Calculated properties

Crystal	Symmetry	Theory	Result	experiment
Mn2O3	Cc	r2SCAN+U	density ρ 5.06 g/cm^3	Mn2O3 (bixbyite, Ia-3): density 5.1 g/cm³
CaFe2O4-type NaCrTiO4	-	r2SCAN+U	cell volume per atom 10 A^3/atom	-
cubic Ca3AsN	-	PBE	ΔHf -1.1 eV atom⁻¹	-
Rb4Na2Pd3H6	C2/m	HSE06	calculated minimum direct band gap 1.01 eV	-
KAg3Se2	C2/m	HSE06	calculated Eg 0.8 eV	optical gap 1.0 eV (roughly, an indirect gap, at an unstated temperature, by UV–vis spectroscopy)
BeV2SiO8	C2, monoclinic	r2SCAN	cell volume per atom 17 A^3/atom	-
PbTiSiO5	Fmmm	r2SCAN	density ρ 5.24 g/cm^3; energy relative to the most stable decomposition products 68 meV atom⁻¹; atomisation energy per atom 5.96 eV atom⁻¹	-
rubidium iron titanium oxide (Rb2FeTiO4)	C2, monoclinic	r2SCAN+U	density ρ 2.73 g/cm^3	-